DFT results

* AcThNi₄ (P4/nmm), H interstitial defect: r²SCAN binding energy of one added H atom 0.97 eV, volume that one added H atom takes up 6.0 Å³, change of the cell's net moment with one H atom added 0.00 μB
* LiMo₆S₈ (P1), (001) surface: r²SCAN surface energy 0.45 J/m2
* PbMgCl₆ (P312): r²SCAN+rVV10 net moment 0.00 μB/atom
* PrScPt (I4/mmm), spin-unpolarized: r²SCAN volume 24.4 Å³/atom
* Cs2LiScCl6 (P-3m1): HSE computed band gap 5.47 eV
* SiF3(NHMe), 230 °C: B3LYP-D3(BJ) saddle energies with OrbMol vibrations in transition-state theory and a hole-coating simulation log10 of the exposure that coats the hole, in Pa·s 7.59
* La₃Mg (Pm3̄m): GGA-PBE density 5.43 g/cm³, cohesive energy 3.58 eV/atom, states at Fermi level 1.36 per eV per atom
* TiOs₂Be₂ (I4/mmm): r²SCAN computed band gap 0.00 eV
* Si: the Si(001) surface with 1 N and 3 O added, structure f14380: r²SCAN energy from the start -0.81 eV
* Li₃Mg₂TaO₆ (C2/m): a hybrid's calculation of manganese's light (HSE06 ΔSCF on r²SCAN+U's structure, scaled to measurement) energy of Mn⁴⁺'s ²E line 1.86 eV
* Cu₃As (Pmmn): the learned potential PET-MAD, at its own relaxed structure and not DFT's volume, as a learned potential alone relaxes it 12.80 Å³ per atom, formation energy, as a learned potential alone relaxes it 0.069 eV per atom, energy above rivals, as a learned potential alone relaxes it 69 meV per atom
* NdNiRuAs₂ (P4/nmm), pair: Ni Ru: PET-OMat, in a cluster expansion on structures that the potential relaxed and DFT didn't disordering temperature by a learned potential's cluster expansion 3203 K, share of antisites at 1000 K by a learned potential's cluster expansion 0.5 %, ordering energy by a learned potential's cluster expansion 75 meV per atom
* aluminum-doped 4H-SiC with a doping concentration of 10^20.15 cm⁻³, annealed at 1400 °C after growth at 1400 °C, an anion share of 1 and a hydrogen pressure of 10^−1 bar: VASP (PBEsol with hybrid band edges) (remark: hydrogen from H2 or its compound with the anion, whichever gives it the lower chemical potential) log10 of the holes per cm³ 17.05, log10 of the compensating charge per cm³ 18.74, supersaturation 0.594 eV
* Ca₂Si₃ (Cmcm), (131) surface: r²SCAN work function 3.67 eV
* Ga₁₉In₁₇N₃₆:Sr (5 nm thick): drift-diffusion with HSE06 capture coefficients and radiative matrix elements, and fixed Auger coefficients internal quantum efficiency at 1000 A/cm² 25.8 %
* IrPtSi (Pnma): r²SCAN density 15.39 g/cm³, energy above competing phases -73 meV/atom, cohesive energy 6.57 eV/atom, states at Fermi level 0.27 per eV per atom
* Ir₂Zn₂B (Amm2), (001) surface: learned potential, on a structure that it relaxed and DFT didn't adsorption energy of C by a learned potential, which relaxed the structure 2.95 eV, adsorption energy of CH3 by a learned potential, which relaxed the structure 0.24 eV, adsorption energy of C less that of CH3 by a learned potential, which relaxed the structure 2.71 eV
* K₂Au₂ZrTe₄ (P4₂/mcm): HSE computed least direct gap 1.72 eV
* ThOsIrAsP (P4/nmm): DFT-LDA volume 17.0 Å³/atom
* BeWO4 (I-4), (100) surface, against: GaAs: band alignment in G0W0 (on r²SCAN's bands) ionisation energy by G0W0 10.69 eV, electron affinity by G0W0 2.72 eV, barrier for electrons from GaAs by G0W0 1.44 eV, barrier for holes from GaAs by G0W0 4.96 eV, limiting barrier from GaAs by G0W0 1.44 eV
* EuPb₂As₂ (P3̄m1): r²SCAN+rVV10 (remark: the magnetic order is undecided) largest atomic moment 6.80 μB, magnetisation 0.54 T, size of the spin polarisation at Fermi level 56 %, lead of parallel spins over the best other order 1 meV per magnetic atom
* LuZrSb (P4/nmm), (001) surface: GGA-PBE surface energy 0.84 J/m2
* ZrSnSe4 (P2/m): optB86b-vdW energy of formation -0.80 eV/atom
* HgIn₂S₄ thiospinel: the study of doping limits (r²SCAN+rVV10, against HSE06's band edges) p-type doping limit above the valence-band top 1.16 eV, n-type doping limit below the conduction-band bottom -0.56 eV